{"compound": "CsO", "space_group": "Cmce", "method": "GAM", "remark": "without LO-TO splitting", "highest zone-center phonon [cm-1]": 758, "observed": "CsO (Immm): highest zone-centre phonon 742.5 cm⁻¹ (powder, Raman)"}
{"compound": "wurtzite ZnO", "space_group": "P63mc", "system": "+2.4% biaxial strain in the (10-10) plane", "method": "LDA", "energy relative to the unstrained cell [meV/atom]": 7.174, "mean in-plane stress, positive in tension [GPa]": 4.806}